{"compound": "MnNiO2", "space_group": "Cmmm", "system": "12 GPa", "method": "MN15-L", "remark": "doubtful", "net magnetic moment [μB per atom]": 1.63}
{"compound": "InFeBr6", "space_group": "P-1", "method": "MS1", "net magnetic moment [μB per atom]": 0.00}
{"compound": "iron(IV) fluoride", "space_group": "Cmmm", "method": "r2SCAN+rVV10", "remark": "not the ground state", "net magnetic moment [μB per atom]": 0.00}
{"compound": "GeCu2O4", "space_group": "C2/c", "system": "[100] axis strained by +2.4%, remaining dimensions unchanged", "method": "r2SCAN", "net magnetic moment [μB per atom]": 0.00}
{"compound": "FeC2N2S2", "space_group": "C2/m", "system": "-1.5% uniaxial strain along [100]", "method": "HSE06", "remark": "not the ground state", "net magnetic moment [μB per atom]": 0.57}
{"compound": "Mg3NiO4", "space_group": "Pm-3m", "system": "ε_[110] = +1.5%, uniaxial", "method": "r2SCAN+rVV10", "net magnetic moment [μB per atom]": 0.00}
{"compound": "ThCr2Si2-type LaCo2P2", "space_group": "I4/mmm", "system": "at 4 GPa", "method": "MN15-L", "net magnetic moment [μB per atom]": 0.50, "experiment": "LaCo2P2 (tetragonal, I4/mmm) at ambient pressure: saturation moment per atom = 0.156 μB (magnetic measurement)"}
{"compound": "HfVNi2Ge4", "space_group": "P4mm", "system": "lattice parameters set to HfTiNi2Ge4 values", "method": "HSE06", "net magnetic moment [μB per atom]": 0.36}
{"compound": "Fr2MnI2Cl4", "space_group": "I4/mmm", "system": "(001) in-plane biaxial strain of +1%", "method": "PBEsol+SOC", "net magnetic moment [μB per atom]": 0.34}
{"compound": "AgCuF6", "space_group": "R-3", "system": "+1.2% biaxial strain in the (11-20) plane", "method": "PBEsol", "net magnetic moment [μB per atom]": 0.00}
{"compound": "Ba3Mn2O5", "space_group": "Immm", "method": "r2SCAN", "remark": "not the ground state", "net magnetic moment [μB per atom]": 0.69}
{"compound": "CuNiGe3O8", "space_group": "Cm", "system": "(100) in-plane biaxial strain of -2.25%", "method": "vdW-DF-C09", "net magnetic moment [μB per atom]": 0.15}
{"compound": "AgAuNi10", "space_group": "C2/m", "method": "r2SCAN", "net magnetic moment [μB per atom]": 0.60}
{"compound": "Gd6As2PSb3", "space_group": "C2/m", "method": "PBEsol+SOC", "net magnetic moment [μB per atom]": 3.46}
{"compound": "Mg2NiN2", "space_group": "Fmmm", "method": "HSE06", "net magnetic moment [μB per atom]": 0.00}
{"compound": "Ni5Cu", "space_group": "P4/mmm", "method": "LDA", "net magnetic moment [μB per atom]": 0.45}
{"compound": "NaGdSe2", "space_group": "R-3m", "system": "(0001) in-plane biaxial strain of -1.6%", "method": "mTASK", "net magnetic moment [μB per atom]": 1.75}
{"compound": "CrPb4", "space_group": "Im-3m", "method": "HSE06", "remark": "not the ground state", "net magnetic moment [μB per atom]": 0.72}
{"compound": "VSeTe", "space_group": "C2/m", "method": "BEEF-vdW", "net magnetic moment [μB per atom]": 0.27}
{"compound": "manganous oxide", "space_group": "Cmc2_1", "system": "(001) in-plane biaxial strain of -1%", "method": "TASK", "net magnetic moment [μB per atom]": 0.00}
{"compound": "La-438", "space_group": "I4/mmm", "method": "MGGAC", "net magnetic moment [μB per atom]": 0.14}
{"compound": "MnPd2Ga", "space_group": "Fm-3m", "method": "HSE06", "net magnetic moment [μB per atom]": 1.15}
{"compound": "Ti6SnTe2", "space_group": "P-62m", "method": "mBEEF", "net magnetic moment [μB per atom]": 0.20}
{"compound": "Ti2Au4Ni2B", "space_group": "I4/mmm", "method": "r2SCAN", "net magnetic moment [μB per atom]": 0.42}
{"compound": "PtCo4Pd", "space_group": "P2/m", "method": "PBEsol", "net magnetic moment [μB per atom]": 1.24}
{"compound": "full-Heusler Co2FeSi", "system": "ε_[001] = -2.4%, uniaxial", "method": "r2SCAN", "net magnetic moment [μB per atom]": 1.49, "experiment": "unstrained Co2FeSi (Heusler L2_1, Fm-3m): saturation moment per atom = 1.5 μB (low temperature magnetometry)"}
{"compound": "InGaAlVAs4", "space_group": "Pm", "system": "+2.4% uniaxial strain along [100]", "method": "optB86b-vdW", "net magnetic moment [μB per atom]": 0.25}
{"compound": "VSi2I6", "space_group": "C2/m", "method": "PBEsol+SOC", "net magnetic moment [μB per atom]": 0.33}
{"compound": "Fe2NiSi", "space_group": "F-43m", "method": "PBEsol", "net magnetic moment [μB per atom]": 1.13, "experiment": "saturation moment per atom = 1.025 μB (inverse Heusler, Hg2CuTi type, SQUID magnetometry)"}
{"compound": "SrMn2P2", "space_group": "P-3m1", "system": "lattice parameters set to CaMn2P2 values", "method": "MVS", "net magnetic moment [μB per atom]": 1.01}
{"compound": "Na2AuCoO4", "space_group": "Cm", "system": "+1.5% (100) biaxial strain, out-of-plane dimension fixed", "method": "OFR2", "net magnetic moment [μB per atom]": 0.00}
{"compound": "TiCrSn2O8", "space_group": "Immm", "method": "r2SCAN", "net magnetic moment [μB per atom]": 0.17}